SrCaHfRuO$_{6}$ in I$\bar{4}$ by MACE-MPA-0 (machine-learned potential) -> highest zone-center phonon frequency of the computed cell 751.5 cm⁻¹
Ga$_{3}$PAs$_{2}$ in Imm2, (100) facet, thickness t = 5.9 Å by HSE03 -> calculated E$_{g}$ (direct) 1.215 eV
TaNbCN in P3m1 by DFT-PBEsol -> lattice parameter a 3.234 Å, lattice parameter c 5.871 Å
InGaN$_{2}$ in R$\bar{3}$m by DFT-r2SCAN -> calculated E$_{g}$ (direct) 0.975 eV; vs experimental value: In0.5Ga0.5N (alloy, wurtzite, P63mc): band gap 1.75 eV (film, 295 K, optical absorption)
TiZrCN in P4mm by revTPSS -> density of states within about 0.4 eV of the Fermi energy 0.263 states/eV per atom
HfSnMoS$_{6}$, 2D sheet by HSE06@PBE -> E$_{vac}$ − E$_{VBM}$ 5.65 eV
zinc oxide (ZnO) in P4$_{2}$/mnm by DFT-PBEsol -> lattice parameter a 5.528 Å, lattice parameter c 3.249 Å, calculated density 5.445 g/cm³, average nearest-neighbour interatomic distance 1.942 Å, shortest interatomic distance 1.942 Å; vs experimental value: ZnO (P63mc): density 5.6 g/cm³ (pigment)
SnGeO$_{2}$ in P4/nmm, neutral hydrogen interstitial, (001)-oriented, in-plane biaxial strain of -0.75%, supercell size 32 atoms by PBE+D2 -> calculated widest band gap in the vicinity of the Fermi level 0.805 eV, calculated HOMO-LUMO gap 0.000 eV